Calculated properties

Formula, Symmetry, Case, Method, Remark, Result, observed
daubréelite (FeCr₂S₄), -, (001) in-plane biaxial strain of -1%, DFT-PBE, not the ground state, density 3.880 g/cm3; mean nearest-neighbour (NN) spacing 2.329 Å; distance from sulfur to the closest atom in its first coordination shell 2.299 Å; largest S–ligand distance in the first coordination shell 2.417 Å; strain perpendicular to the (001) plane 0.904 %, "unstrained FeCr2S4 (spinel, Fd-3m): density 3.832 g/cm³ (from unit cell)"
Rh₅PtB₆, "R32, No. 155", (0001) in-plane biaxial strain of -1%, DFT-PBEsol, -, strain perpendicular to the (0001) plane 1.628 %, -
Ni3Ag3Sn2, Pm, -, PET-OMat-S (machine-learned potential), -, bulk modulus B 109 GPa, -
Mn2OSe, R-3m, -, DFT-PBE, -, DOS within ~0.2 eV of EF 0.454 states/eV per atom; mean carrier speed at the Fermi energy 3.682 10⁵ m/s; spin polarisation in the vicinity of the Fermi level 6.04 %; highest spin moment of any atom 3.781 μB, -
Mg₁₄SiPb, "Amm2, No. 38", -, DFT-PBE, -, volume per atom 22.6 Å3/atom, -
MnGa2S4, I-4, spins alternating (001) planes, DFT-PBEsol, -, magnetization M 0.00 μ_B/atom, -
Li₂CdSnSi₂, "R3m, No. 160", -, DFT-r2SCAN, doubtful: it includes the strain energy of another functional's geometry, E_f -0.10 eV atom⁻¹, -
SnPbSi4Ge6, C222, -, DFT-r2SCAN, doubtful: it includes the strain energy of another functional's geometry, E_f 0.13 eV atom⁻¹, -
Y2VPO8, I-4m2, -, DFT-r2SCAN, -, unit-cell edge length a 7.026 Å; cell length c 6.161 Å; density 4.234 g/cm3; mean nearest-neighbour (NN) spacing 1.739 Å; distance from phosphorus to the closest atom in its first coordination shell 1.545 Å; largest P–ligand distance in the first coordination shell 1.545 Å, -
Mg₃FeB₈, "Cmmm, No. 65", -, DFT-r2SCAN, -, DOS within ~0.4 eV of EF 0.266 states/eV per atom; spin polarisation in the vicinity of the Fermi level -12.79 %; highest spin moment of any atom 2.962 μB, -
ordered Sc₀.₇₅In₀.₂₅N, "P2/m, No. 10", -, DFT-PBE, -, unit-cell edge length a 5.600 Å; cell parameter along the b axis 3.231 Å; cell length c 10.70 Å; density 5.322 g/cm3; mean nearest-neighbour (NN) spacing 2.262 Å; angle β between the conventional lattice vectors a and c 99.69 deg, -
rutile HfO₂, -, -, RPBE, -, volume per atom 13.2 Å3/atom, HfO2 (P21/c): volume 11.53 Å³/atom (diffraction)